First-principles data

1. diamond cubic Si (Fd-3m), Sb substituting for Si, 1 in 54: PBEsol substitution energy 0.86 eV
2. trigonal AlGa2P2Sb (No. 156): HSE06 calculated widest gap near the Fermi level 0.562 eV, calculated gap between filled and empty levels 0.562 eV
3. trigonal CoZnTe2 (cobalt zinc telluride) (No. 164), (10-10) slab, 10.9 Å film: PBEsol work function 4.71 eV
4. tetragonal HfTiO4 (hafnium titanate) (No. 141): MACE-MPA-0+D3(BJ) (machine-learned potential) volume 12.2 Å³/atom
5. V2CO (R-3m): SevenNet-l3i5 (machine-learned potential) shear modulus (Hill average) 127.3 GPa, Young's modulus (Hill average) 321.7 GPa, elastic constant C11 367.7 GPa, elastic constant C12 100.8 GPa, elastic constant C13 189.2 GPa, elastic constant C33 365.0 GPa
6. tetragonal Sn2Si3Ge5 (No. 119), Al_{Si} defect (site 1 of 2), 1 in 9: PET-MAD-S 1.6 (machine-learned potential) substitution energy -0.08 eV
7. tetragonal CoNiSi4 (cobalt nickel silicide) (No. 129): PBEsol density of states within about 0.4 eV of the Fermi level 0.202 states/eV per atom
8. orthorhombic InGaAlSb3 (indium gallium aluminum antimonide) (No. 44), (100) slab, 8.9 Å film: PBE+D3 ionization potential 4.46 eV
9. tetragonal Sr-Al compound SrAl4 (No. 139), (100) slab, 4.4 Å film: PBE work function 3.29 eV [lab value: SrAl4 (body-centred tetragonal, I4/mmm): work function = 3.05 eV (film, (001) face, UPS secondary electron cutoff)]
10. AlZr2C MAX phase (No. 194), neutral V_{Zr} defect, 32-atom cell, from the pure elements: PBEsol formation energy 5.94 eV
11. orthorhombic ZrTi2N3 (zirconium titanium nitride) (No. 71), (010) slab, 6.5 Å film: r2SCAN work function 2.51 eV
12. rhombohedral MgO2 (magnesium dioxide) (No. 166), (11-20) slab, 4.8 Å film: MACE-MPA-0 (machine-learned potential) surface energy 1.47 J/m2